Computed values

Cu₆PAs [P4/mmm, No. 123] by GGA-PBE → lowest optical phonon frequency at Γ (imaginary shown as negative) 89.69 cm⁻¹
SnHfO4 [Cmmm] by GGA-PBEsol → computed energy band gap 2.3 eV
reidite (zirconium(IV) silicate) [I4₁/a, No. 88], (001)-plane biaxial strain: +1% by GGA-PBE → V/N 10 Å^3/atom; vs experimental value: unstrained ZrSiO4 (I41/a): volume 9.81 Å³/atom (diffraction)
Nb₂Zr₂HfN₅ [I4mm, No. 107] by BLYP → V/N 12 Å^3/atom